## VRu2 (space group #71), (100) biaxial strain, ε = -0.8%
WC results
density of states within about 0.2 eV of the Fermi level: 1.420 states/eV per atom
mean Fermi velocity: 3.259 10⁵ m/s

## W2IrCo (space group #123), with the lattice vectors of W2IrRh
r2SCAN+SOC results
density of states within about 0.2 eV of the Fermi level: 0.584 states/eV per atom
mean Fermi velocity: 5.062 10⁵ m/s

## Sn3Ge2C (space group #119), +2% axial strain in the [001] direction
optB88-vdW results
density of states within about 0.2 eV of the Fermi level: 0.140 states/eV per atom

## NbIrGe (space group P-6m2)
rSCAN results
density of states within about 0.2 eV of the Fermi level: 0.275 states/eV per atom
mean Fermi velocity: 4.583 10⁵ m/s

## Ca2IrAgC (space group P4/mmm)
SOGGA results
density of states within about 0.2 eV of the Fermi level: 0.371 states/eV per atom

## ZrTaZn (space group #74), with the lattice vectors of ZrTaAl
DFT-r2SCAN results
density of states within about 0.2 eV of the Fermi level: 0.980 states/eV per atom
Drude plasma energy (mean over directions): 2.979 eV
resistivity times mean free path, ρλ (mean over directions): 17.45 10⁻¹⁶ Ω m²

## YVOSe2 (space group C2/m)
DFT-r2SCAN results
density of states within about 0.2 eV of the Fermi level: 0.096 states/eV per atom
spin polarisation near the Fermi level: 80.30 %
largest spin moment on one atom: 1.943 μB

## Sr5Mg (space group #155)
DFT (LDA) results
remark: doubtful: the average over energy may be far from the value at the Fermi level itself, and can even change the other way
density of states within about 0.2 eV of the Fermi level: 1.236 states/eV per atom

## L12 Pt3Pb (space group Pm-3m)
optB88-vdW results
density of states within about 0.2 eV of the Fermi level: 0.311 states/eV per atom
mean Fermi velocity: 2.812 10⁵ m/s

## CaRh2GeP (space group #107)
DFT-HSE06 results
density of states within about 0.2 eV of the Fermi level: 0.289 states/eV per atom

## Ni2In-type MnCoGe, (10-10) biaxial strain, ε = +2.4%
DFT-PBEsol results
density of states within about 0.2 eV of the Fermi level: 0.806 states/eV per atom
spin polarisation near the Fermi level: -9.71 %
largest spin moment on one atom: 2.596 μB
energy relative to the unstrained cell: 13.52 meV/atom
mean in-plane stress, positive in tension: 7.023 GPa
experiment: MnCoGe (hexagonal Ni2In-type, P63/mmc): ordered moment 2.4 μB (for Mn, NMR)

## TaVSiC3 (space group #156)
PBEsol+SOC results
density of states within about 0.2 eV of the Fermi level: 0.541 states/eV per atom

## MgMn3Se2Te2 (space group P3m1), at 8 GPa
BLYP+SOC results
density of states within about 0.2 eV of the Fermi level: 0.562 states/eV per atom
largest spin moment on one atom: 3.132 μB
largest orbital moment on one atom, in size: 0.040 μB

## TaWNb2C4 (space group Pmm2), on the lattice of TaWMo2C4
DFT-PBEsol results
density of states within about 0.2 eV of the Fermi level: 0.587 states/eV per atom

## SrZn5 (space group #216)
AM05 results
density of states within about 0.2 eV of the Fermi level: 0.366 states/eV per atom

## bct tin (space group #139)
vdW-DF3-opt1 results
density of states within about 0.2 eV of the Fermi level: 0.548 states/eV per atom
mean Fermi velocity: 14.68 10⁵ m/s

## ZrAgSn (space group #107), with the lattice vectors of ZrAgAl
DFT-HSE06 results
density of states within about 0.2 eV of the Fermi level: 0.431 states/eV per atom
mean Fermi velocity: 5.732 10⁵ m/s

## Ag8Al (space group I4/mmm), -1.5% biaxial strain in the (110) plane
DFT-PBEsol results
density of states within about 0.2 eV of the Fermi level: 0.278 states/eV per atom
energy relative to the unstrained cell: 2.352 meV/atom
mean in-plane stress, positive in tension: -1.453 GPa

## Sc3GeSe2 (space group Immm)
optB86b-vdW results
density of states within about 0.2 eV of the Fermi level: 0.335 states/eV per atom

## NbAuAl2 (space group #123), (100) biaxial strain, ε = -1%
DFT-r2SCAN results
density of states within about 0.2 eV of the Fermi level: 0.311 states/eV per atom
mean Fermi velocity: 5.215 10⁵ m/s
energy relative to the unstrained cell: 2.490 meV/atom
mean in-plane stress, positive in tension: -2.501 GPa

## Au3AgZn4 (space group #166), sheared by +1.12% between the [0001] and [11-20] axes
HSE03 results
density of states within about 0.2 eV of the Fermi level: 0.222 states/eV per atom
energy relative to the unstrained cell: 0.143 meV/atom
shear stress: 0.288 GPa

## VWIrNi (space group Pmmm)
DFT-HSE06 results
density of states within about 0.2 eV of the Fermi level: 0.371 states/eV per atom
mean Fermi velocity: 6.646 10⁵ m/s
shear modulus (Hill average): 144.3 GPa
Young's modulus (Hill average): 373.3 GPa
Poisson's ratio (Hill average): 0.294
longitudinal speed of sound in a polycrystal: 5.677 km/s

## Ga2S2Te (space group #160)
r2SCAN+rVV10 results
density of states within about 0.2 eV of the Fermi level: 0.239 states/eV per atom

## Al4Sb3Se (space group #25)
DFT-r2SCAN results
density of states within about 0.2 eV of the Fermi level: 0.232 states/eV per atom